Gd2Pt (Pnma): theory against experiment

Volume. Calculations give 25.71 Å³/atom with DFT (r2SCAN). In the lab it is 25.52 Å³/atom (diffraction).